Simulation summary

## BaMn2Sb2 (I4/mmm), +2% uniaxial strain along [100]
DFT-PBEsol results
remark: not the ground state
magnetic moment: 1.4 μB/atom

## trigonal Br3Cs2K (P-3m1)
DFT-PBEsol results
harmonic average of the effective mass of holes over crystal directions: 1.476 m0
modulus of rigidity (Hill average): 6.23 GPa
E_VRH: 16.15 GPa
second-order elastic constant C11: 20.53 GPa
second-order elastic constant C12: 7.57 GPa

## VMoSi3Ge (Cm), +4.5% biaxial strain in the (100) plane, other dimensions held
DFT-r2SCAN results
remark: without LO-TO splitting
highest Γ-point phonon frequency: 377 1/cm

## hexagonal BaCdGe (P6_3/mmc)
DFT-r2SCAN results
crystallographic density D_x: 5.830 g/cm^3
nearest-neighbor distance averaged over all atoms: 3.017 Å
lattice parameter a: 4.700 Å
unit-cell parameter c: 9.601 Å
mean distance between the cadmium site and the 3 closest atoms: 2.713 Å
experimental value: a = 4.701, c = 9.402 Å (diffraction)